Within PET-OMAD-S (machine-learned potential), rock-salt InN in Fm-3m (remark: without LO-TO splitting) is found to have a highest Γ-point phonon frequency of 296 cm⁻¹. Experimentally, InN (F-43m) has a highest zone-centre phonon of 457 cm⁻¹ (film, Raman scattering).
CuPt-ordered GaP0.5As0.5 was studied in GFN1-xTB (tight binding) (remark: without LO-TO splitting), where its highest Γ-point phonon frequency equals 304 cm⁻¹.
Within DFT-PBEsol, lithium aluminum chloride in P-42c (remark: without LO-TO splitting) is found to have a highest Γ-point phonon frequency of 506 cm⁻¹. In experiments on LiAlCl4 (orthorhombic oP12, defect wurtz-stannite type, Pmn21), the highest zone-centre phonon is 523 cm⁻¹ (powder, FT-Raman).
ordered CdS0.5Se0.5 in P3m1 (-1.5% biaxial strain in the (0001) plane) was studied in Stillinger-Weber (force field) (remark: without LO-TO splitting), where its highest Γ-point phonon frequency equals 370 cm⁻¹.